First-principles data

crystal	space group	case	method	remark	result	expt.
Ni5Al3	Cmmm, orthorhombic	substitutional Cu impurity at the Ni site (CuNi) (next to 6 Al and 7 Ni), doped with 10% copper and biaxially strained by -2% in the (001) plane (tetragonal {110})	PBEsol	-	cell parameter a 6.449 angstrom; lattice parameter b 7.241 angstrom; cell length c 3.821 angstrom; ⟨dNN⟩ (dopant site, 13-fold coordination) 2.561 angstrom; atomic volume change ΔΩ/Ω0 0.691 %	-
MgPbSeTe	R3m, rhombohedral	neutral interstitial Cu (Cu_i), 28-atom cell, chemical potentials of the pure elements	SevenNet-l3i5 (machine-learned potential)	-	ΔEf 0.43 eV	-
HfSnS2Se2	C2/m, monoclinic	-	PBE+D3(BJ)	-	average volume per atom 23.8 Å^3/atom	-
Ga8Se5S3	P3m1	-	r2SCAN+D3(BJ)-ATM	-	theoretical largest eigenvalue gap in the neighborhood of the Fermi level 1.459 eV; theoretical energy gap between occupied and unoccupied states 1.459 eV	-
Ga2InPAs2	I-4m2, tetragonal	-	PBE+D3(BJ)	-	theoretical minimum direct band gap 0.473 eV	-
carbon	-	B substitutional (BC) in a sheet, with 12.5% boron	PBE	-	thickness d from the bottommost to the topmost atom 0.000 angstrom; ⟨dNN⟩ (dopant site, 3-fold coordination) 1.495 angstrom; areal strain based on area per atom 4.343 %	-
ilmenite-type ZnGeO3	R-3	(11-20) surface, 5.0 Å film	vdW-DF	-	E_vac − E_VBM 7.05 eV	-
ScSbSeTe2	R3m, rhombohedral	-	LDA	-	average volume per atom 27.5 Å^3/atom	-
L12 PtNi3	Pm-3m	(111) surface, 6.3 Å film	PBE	-	nearest-neighbor distance averaged over all atoms 2.540 angstrom; distance between the top and bottom atomic planes of the slab 4.207 angstrom; separation of the closest pair of atoms 2.524 angstrom	-
NaLiNb2Br12	Pc	-	PBE+D3(BJ)	-	average interlayer distance d 9.874 angstrom	-
(001) magnesium fluoride surface	Pa-3, cubic	d_slab = 5.0 Å	PBE0@PBE	-	theoretical minimum direct band gap 8.658 eV	bulk MgF2 (P42/mnm): band gap 12.0 eV
Na2CoSnO4	C2/m, monoclinic	-	r2SCAN	doubtful: it includes the strain energy of another functional's geometry	heat of formation -1.71 eV atom⁻¹	-
α-germanium monosulfide	-	2D sheet, 2 monolayers	LDA	-	E_vac − E_VBM 5.12 eV	GeS (orthorhombic (GeS-type, Pnma)): ionisation energy 5.7 eV (photoemission)
(110) V2RuFe surface	P4/mmm, tetragonal	d_slab = 8.3 Å	PBEsol	-	work function 4.75 eV	-
CoFe	Pm-3m, cubic	-	LDA	-	magnetic moment 2.12 μB per atom	saturation moment per atom 2.4 μB (nearly complete atomic order)
Fe2TeSO8F2	C2, monoclinic	substitutional Mg impurity at the Fe site (MgFe), site fraction 1/4	PBE	-	theoretical largest eigenvalue gap in the neighborhood of the Fermi level 0.576 eV; theoretical energy gap between occupied and unoccupied states 0.576 eV	-
Mn2NiAuSb2	R3m, rhombohedral	-	r2SCAN	-	density of states within about 0.4 eV of the Fermi energy 0.194 states/eV per atom; degree of spin polarisation around EF 67.31 %; largest atomic spin magnetic moment 4.077 μ_B	-
TaW7N8	Pm	-	PBEsol	-	density of states within about 0.4 eV of the Fermi energy 0.472 states/eV per atom	-
ordered Cd0.75Hg0.25S	P-43m, cubic	-	PBE	-	modulus of rigidity (Hill average) 16.93 GPa; VRH Young's modulus 46.56 GPa; energy of mixing ΔE_mix (reference states: HgS and CdS, both in space group F-43m) -1.120 meV per atom; transverse sound velocity vt of the polycrystalline aggregate 1.778 km/s; θD from elastic constants 202.1 K	-
β-TaNO	-	-	PBE0@PBE	-	theoretical minimum direct band gap 4.175 eV	smallest direct gap 2.67 eV (powder, optical)
hcp Cu	P63/mmc	(0001) surface, 12.6 Å film	r2SCAN	-	density of states within about 0.2 eV of the Fermi energy 0.334 states/eV per atom	-
(10-10) TiCrAlC surface	P-3m1, trigonal	d_slab = 12.8 Å	PBEsol	doubtful	work function 3.55 eV	-
(010) CSi2N4 surface	P21/m, monoclinic	d_slab = 6.9 Å	PBEsol	-	theoretical VBM–CBM gap 0.90 eV	-
(110) CsCl-type AlRu surface	-	d_slab = 8.5 Å	PBE	-	theoretical VBM–CBM gap 0.00 eV	bulk AlRu (Pm-3m): band gap 0 eV (metallic, no gap)
Sn2PtS3Se3	Cm, monoclinic	neutral Pt monovacancy (VPt), 36-atom cell, chemical potentials of the pure elements	r2SCAN+rVV10	-	ΔEf 5.28 eV	-
SnSiC2	P63mc	-	PBE	-	cell parameter a 3.342 angstrom; cell length c 11.05 angstrom; ρ_calc 5.311 g cm⁻³; nearest-neighbor distance averaged over all atoms 1.966 angstrom; separation of the closest pair of atoms 1.868 angstrom	-
(11-20) ordered Cd0.5Hg0.5S0.5Se0.5 surface	R3m, rhombohedral	d_slab = 4.3 Å	PBE+D3	-	E_vac − E_VBM 5.70 eV	-
(110) rocksalt table salt surface	Fm-3m, cubic	d_slab = 12.1 Å	MS2	doubtful: it includes the strain energy of another functional's geometry	surface energy 0.35 J/m²	NaCl (Fm-3m): surface energy 0.3 J/m² (experimental)
(11-20) ordered In0.5Ga0.25Al0.25N surface	P3m1, trigonal	d_slab = 8.4 Å	HSE06@PBE	-	electron affinity 4.35 eV	-
Ga2NAs	P3m1, trigonal	neutral native As interstitial (As_i), 36 atoms/cell	PBE	-	maximum host-atom displacement 1.069 angstrom	-
CdAl2SO3	R-3m, rhombohedral	-	r2SCAN	-	theoretical VBM–CBM gap 2.20 eV	-
Ni2Al5	I4/mmm, tetragonal	-	PBEsol	-	cell parameter a 2.819 angstrom; cell length c 24.14 angstrom	-